1. NiFe₅ (space group Cmmm), (131)-oriented surface: r²SCAN surface formation energy 2.42 J m-2
2. alpha-Cs2MoO4 (space group Pnma), (101) surface: r2SCAN+rVV10 surface formation energy 0.31 J m-2
3. Gd12Ta3VO28 (space group C2/m): r²SCAN shear modulus μ 81 GPa, Young's modulus of elasticity 204 GPa
4. InScS₃ (space group Cmc2₁), neutral missing S atom (v_{S}): HSE06+D3 ΔM_tot per vacancy 0.00 Bohr magnetons
5. CoHoGe (space group Pnma): r²SCAN (remark: 4f levels left out) theoretical band gap 0.00 eV
6. Bi₂GeS₄ (space group R-3m), Co in an interstitial position (Coᵢ): r2SCAN+rVV10, against HSE06's band edges deepest defect energy level (above the VBM or below the CBM, whichever is closer) 0.54 eV
7. V₄Mg₃YO₁₂ (space group P1): r²SCAN maximum atomic magnetic moment μ_max 1.17 Bohr magnetons, spontaneous magnetization 0.18 T
8. Y₄As₃ (space group I-43d), (111)-oriented surface: r2SCAN+D4 surface formation energy 1.24 J m-2
9. CuAl2-type Sn₂Fe: r²SCAN bulk modulus K 82 GPa
10. ordered Hf₀.₅Zr₀.₅N (space group R-3m), Mg in an interstitial position (Mgᵢ): r²SCAN E_b of one added Mg atom -8.61 eV, voltage on addition of one Mg atom -4.30 V, relaxation volume Ω_rel of an interstitial magnesium atom 17.7 Å³, Mg-induced change in net cell magnetic moment (one atom added) 0.00 Bohr magnetons
11. fct PtCo: r²SCAN elongation of the equilibrium crystal shape 1.02, flatness of the Wulff polyhedron 1, Wulff-averaged surface energy 1.946 J m-2, energy of formation of a 5 nm nanocrystal 0.072 eV per atom, particle sphericity from the Wulff construction 0.94
12. Sc₂Cu₂Sr₃O₅S₂ (space group I4/mmm): r²SCAN volume 15.3 Å³ per atom [expt.: volume 15.42 Å³/atom (diffraction)]
13. GaMg₁₆Ra₂ (space group R3m), compare: mixture: PBEsol against the same mixture E(compound) − E(competing-phase mixture) in PBEsol 11 meV/atom
14. MgZn2Te2S (space group Imm2), (010) surface: r2SCAN+rVV10 surface formation energy 0.52 J m-2
15. Ag16PdTa15O48 (space group R-3): r²SCAN theoretical band gap 0.00 eV
16. InGeS3 (space group P-31m): HSE06+D3 formation energy per atom -0.54 eV per atom
17. HoNbO4 (space group C2/c): r²SCAN (remark: 4f moments left out) net spin moment 0.00 μB per atom
18. PdBaGe (space group P2₁3): r²SCAN volumetric mass density 6.66 g cm⁻³, E_compound − E_competing phases -102 meV/atom, E_coh per atom 4.16 eV per atom, total density of states (TDOS) at E_F 0.22 per eV per atom
19. BiP₅ (space group P2₁/m): r2SCAN+rVV10 volumetric mass density 4.64 g cm⁻³, E_coh per atom 3.36 eV per atom, total density of states (TDOS) at E_F 0.03 per eV per atom
20. AlYGe (space group Cmcm), (130)-oriented surface: r²SCAN surface formation energy 0.98 J m-2
21. IrSc₂O₆ (space group P321): r²SCAN shear modulus μ 69 GPa, Young's modulus of elasticity 182 GPa
22. Cr4GeS8 (space group F-43m): r²SCAN volumetric mass density 3.71 g cm⁻³, E_compound − E_competing phases 19 meV/atom, E_coh per atom 4.07 eV per atom
23. GaMg₁₅ (space group P-6m2): r²SCAN bulk modulus K 41 GPa
24. WMnPt6 (space group P4/mmm): r²SCAN maximum atomic magnetic moment μ_max 4.05 Bohr magnetons, spontaneous magnetization 0.38 T, absolute DOS spin polarization at E_F 4 %, energy change from FM to the most stable non-FM ordering 9 meV per magnetic atom